The (0001) surface plane of sapphire (aluminum(III) oxide) (6.6 Å thick layer) was studied in PBE0@PBE, where its calculated band gap equals 7.34 eV. When bulk Al2O3 (R-3c) is measured, the band gap is 9.6 eV (XPS valence edge plus core-level electron energy loss onset). Within HSE06 hybrid DFT, the (10-11) surface of B6As (R-3m) (9.7 Å film) (remark: doubtful: the step to a band edge, which was taken from another method's bands, may not hold here) is found to have a calculated smallest direct gap of 0.852 eV. In the lab, B6As (R-3m) shows a smallest direct gap of 3.46 eV (film, room-temperature spectroscopic ellipsometry).